According to PBEsol, orthorhombic TiRbSSe (space group Pmm2) has a N(E) within ~0.2 eV of E_F of 0.644 states/eV per atom, an average Fermi velocity of 1.319 10⁵ m/s, a spin polarization near the Fermi level of 84.32 % and a maximum atom-resolved spin moment of 0.843 μB. According to PBE, hexagonal Fe₄Zr₃Sb₂ (space group P-62m) (P = 1.5 GPa) has a calculated band gap of 0.00 eV. At the RPBE level, monoclinic Sn₂CaBaO₆ (space group Pm) (remark: doubtful: it includes the strain energy of another functional's geometry) shows a ΔE_f of -1.89 eV per atom. According to PBE, BeO (space group F-43m) (-0.8% biaxial strain in the (111) plane) (remark: without LO-TO splitting) has a highest Γ-point phonon frequency of 715 cm⁻¹. Experiment gives unstrained BeO (bromellite, P63mc) a highest zone-centre phonon of 1097 cm⁻¹ (Raman). At the PBE+D3(BJ) level, monoclinic Mo₂W₂S₃Se₅ (space group Pm) (under biaxial strain of -1.2% in the (001) plane) shows a V/N of 18.5 Å³/atom. According to PBE, orthorhombic SnPb₂GeS₆ (space group Amm2) has an electron band mass of 0.21 m0. According to PBE, rhombohedral MoZrSiN (space group R3m) (same cell size and shape as ZrNbSiN) has a N(E) within ~0.2 eV of E_F of 0.773 states/eV per atom and an average Fermi velocity of 2.807 10⁵ m/s. According to vdW-DF-C09, rhombohedral Cu₂AgPt (space group R-3m) ([0001] axis strained uniaxially by +1.6%) has a calculated band gap of 0.00 eV. At the Stillinger-Weber (force field) level, rhombohedral HgCdSe₂ (space group R3m) shows a V/N of 27.9 Å³/atom. At the PET-OMat-S (machine-learned potential) level, monoclinic VBiMgO₅ (space group P2₁/c) shows a V/N of 14.6 Å³/atom. According to GLLB-SC, cubic lead hafnate has a m_h* (harmonic average over directions) of 0.600 m0. According to PBEsol, CsPb2Cl5 (space group I4/mcm) (at 3 GPa) has a lattice parameter a of 7.857 Å, a lattice constant c of 13.48 Å, a mass density of 5.785 g/cm^3 and a mean nearest-neighbour distance of 2.872 Å. When CsPb2Cl5 (I4/mcm) at ambient pressure is measured, a = 8.107, c = 14.698 Å (223 K, diffraction). At the PBEsol level, hexagonal RuMo (space group P-6m2) (uniaxial strain ∥ [11-20]: +2%, transverse dimensions constant) shows a mean nearest-neighbour distance of 2.719 Å, a shortest bond length from Mo to its first coordination sphere of 2.719 Å and a longest Mo–neighbour distance in the first coordination sphere of 2.795 Å. According to revPBE, LiMg2Pt (space group Fm-3m) (+1% biaxial strain in the (001) plane) has a N(E) within ~0.2 eV of E_F of 0.381 states/eV per atom, an average Fermi velocity of 7.981 10⁵ m/s, an elastic strain energy of 0.541 meV per atom and a mean in-plane normal stress in the tension-positive convention of 0.708 GPa. According to r2SCAN, tetragonal ZrAl₂PbO₆ (space group I-42m) (P = 5 GPa) has a volume change of -2.319 %. According to PBEsol, monoclinic WZrBi₂O₈ (space group C2) (under biaxial strain of +1.2% in the (010) plane) has a lattice parameter a of 7.189 Å, a lattice constant b of 11.09 Å, a lattice constant c of 5.185 Å, a mass density of 8.471 g/cm^3, a mean nearest-neighbour distance of 2.010 Å and a shortest bond length from Zr to its first coordination sphere of 2.009 Å.